{"formula": "CrVZrN3", "sg": "P3m1", "case": "-0.75% biaxial strain in the (0001) plane", "xc": "PBEsol", "volume [Å³/atom]": 9.5}
{"formula": "B2 LuZn", "sg": "Pm-3m", "case": "-2.4% biaxial strain in the (001) plane", "xc": "CHGNet 0.3.0 (machine-learned potential)", "volume [Å³/atom]": 21.2, "expt.": "unstrained LuZn (Pm-3m): volume = 21.27 Å³/atom (diffraction)"}
{"formula": "cubic thallium cadmium trifluoride", "xc": "r2SCAN", "remark": "doubtful: two programs disagree under PBEsol", "volume [Å³/atom]": 17.3}
{"formula": "ordered CdS0.25Te0.75", "sg": "P3m1, trigonal", "xc": "r2SCAN", "volume [Å³/atom]": 32.7}
{"formula": "TiIrCuAl5", "sg": "P3m1", "case": "+3% biaxial strain in the (0001) plane", "xc": "r2SCAN", "volume [Å³/atom]": 15.8}
{"formula": "ordered Au2Se0.5S0.5", "sg": "R-3m, rhombohedral", "xc": "PBEsol", "volume [Å³/atom]": 18.3}
{"formula": "ordered In0.5Al0.5P0.75Sb0.25", "sg": "R3m, rhombohedral", "xc": "PBEsol", "volume [Å³/atom]": 24.8}
{"formula": "CsKTeSe", "sg": "P3m1", "xc": "rSCAN", "volume [Å³/atom]": 44.6}
{"formula": "alpha-quartz GeO2", "sg": "P3121", "case": "+1.5% uniaxial strain along [1-100]", "xc": "PET-MAD-S 1.6 (machine-learned potential)", "volume [Å³/atom]": 13.8, "expt.": "unstrained GeO2 (P3121): volume = 13.54 Å³/atom (298 K, diffraction)"}
{"formula": "B4AlP3As2", "sg": "Imm2", "xc": "PBEsol", "volume [Å³/atom]": 14.0}
{"formula": "Cu", "sg": "Im-3m", "xc": "r2SCAN", "volume [Å³/atom]": 11.5, "expt.": "Cu (Fm-3m): volume = 11.83 Å³/atom (diffraction)"}
{"formula": "ordered In0.625Al0.375As0.5Sb0.5", "sg": "R3m, rhombohedral", "xc": "PET-OMAD-S (machine-learned potential)", "volume [Å³/atom]": 29.2}
{"formula": "C6H11F6N2P", "sg": "P2_1/c, monoclinic", "xc": "r²SCAN+D3(BJ)", "remark": "doubtful: two programs disagree under rVV10", "volume [Å³/atom]": 9.3, "expt.": "volume = 9.88 Å³/atom (173 K, diffraction)"}
{"formula": "Co3Ni4Pd", "sg": "P2/m, monoclinic", "xc": "PET-OMat-S (machine-learned potential)", "volume [Å³/atom]": 11.4}
{"formula": "PbCd2ZnSe4", "sg": "P1, triclinic", "case": "Cm order with 46% unlike pairs", "xc": "HSE06", "volume [Å³/atom]": 29.2}
{"formula": "scheelite-type strontium tungsten oxide", "case": "-3% uniaxial strain along [110]", "xc": "PBEsol", "volume [Å³/atom]": 14.3}
{"formula": "CePt2Zn3", "sg": "P6/mmm", "case": "-3% biaxial strain in the (0001) plane", "xc": "PBEsol", "volume [Å³/atom]": 16.6}
{"formula": "Al4Te3Se3", "sg": "Cm", "xc": "HSE06", "volume [Å³/atom]": 30.6}
{"formula": "SrMgZnSi2", "sg": "I-4, tetragonal", "xc": "PET-OMat-S (machine-learned potential)", "volume [Å³/atom]": 21.1}
{"formula": "C20H8N2S4", "sg": "P2_1, monoclinic", "case": "at 4.5 GPa", "xc": "optPBE-vdW", "volume [Å³/atom]": 10.2, "expt.": "C20H8N2S4 (P21) at ambient pressure: volume = 12.16 Å³/atom (298 K, diffraction)"}
{"formula": "Ta3TiC2Ge2", "sg": "P3m1", "xc": "PET-MAD-S 1.6 (machine-learned potential)", "volume [Å³/atom]": 13.9}
{"formula": "MnZnF4", "sg": "P-1, triclinic", "xc": "PET-OMat-S (machine-learned potential)", "remark": "not the ground state", "volume [Å³/atom]": 12.8}
{"formula": "Na3NiO2", "sg": "P4_2/mnm, tetragonal", "xc": "r2SCAN", "volume [Å³/atom]": 15.1}
{"formula": "Ba2SrCaS4", "sg": "Cmmm", "xc": "r2SCAN", "volume [Å³/atom]": 29.6}